With PET-MAD-S 1.6 (machine-learned potential), we obtain for AgLaYZn [#99] a minimum optical phonon frequency ω_min at the Γ point (imaginary modes negative) of 71.17 1/cm.

Calculations on MgO [#136] with PBEsol yield a minimum optical phonon frequency ω_min at the Γ point (imaginary modes negative) of 103.2 1/cm, an orientationally averaged electronic relative permittivity ε_r,∞ of 2.995, a static refractive index n(0) averaged over directions of 1.731 and a refractive index difference n_e − n_o of -0.017. As measured, MgO (Fm-3m) has a refractive index of 1.735 (at 589 nm). As measured, MgO (rocksalt, Fm-3m) has an electronic permittivity of 2.95 (single crystal, 295 K, infrared reflectance).

With r2SCAN, we obtain for zinc-blende CdTe (+3% [001] uniaxial strain) a minimum optical phonon frequency ω_min at the Γ point (imaginary modes negative) of 134.2 1/cm, an isotropic average of the lattice thermal conductivity tensor at 300 K of 6.719 W/m-K, a lattice contribution to the thermal conductivity normal to the c axis at 300 K of 6.591 W/m-K, a κ_ph ∥ c at 300 K of 6.976 W/m-K and a mean phonon thermal conductivity κ_ph at 300 K, excluding phonon-isotope scattering of 6.867 W/m-K. As measured, unstrained CdTe (F-43m) has a thermal conductivity of 0.06 W/(cm K) (298 K, approximate value) and a thermal conductivity of 7.5 W/(m K) (300 K). As measured, unstrained CdTe (zincblende, F-43m) has a thermal conductivity of 0.0628 W/(cm K) (approximate).

With rVV10, we obtain for FMnSe [#156] a minimum optical phonon frequency ω_min at the Γ point (imaginary modes negative) of 133.6 1/cm.

With rVV10, we obtain for CdCl2O2Sn2 [#12] (constrained to the Sn2ZnO2Cl2 lattice) a minimum optical phonon frequency ω_min at the Γ point (imaginary modes negative) of 58.33 1/cm.

With vdW-DF-cx, we obtain for Ag2CaInS4 [#121] a minimum optical phonon frequency ω_min at the Γ point (imaginary modes negative) of 45.64 1/cm.

With r²SCAN+rVV10, we obtain for rhombohedral BN (external pressure of 4.5 GPa) a minimum optical phonon frequency ω_min at the Γ point (imaginary modes negative) of 740.9 1/cm and a κ_ph ∥ c at 300 K of 30.10 W/m-K. In experiments on BN (P63/mmc) at ambient pressure, the thermal conductivity is 3.3 W/(m K) (along c, 295 K, thermoreflectance).

With PBEsol, we obtain for alpha-SSn (ε_biax = -1% in the (100) plane) (remark: doubtful: it relaxed to a cell whose proportions differ from the given one's by over 8%) a minimum optical phonon frequency ω_min at the Γ point (imaginary modes negative) of 35.93 1/cm, an isotropic average of the lattice thermal conductivity tensor at 300 K of 2.130 W/m-K and a mean phonon thermal conductivity κ_ph at 300 K, excluding phonon-isotope scattering of 2.162 W/m-K. In experiments on unstrained SSn (Pnma), the thermal conductivity is 1.23 W/(m K) (polycrystal, 295 K, less the electrons' part, laser flash).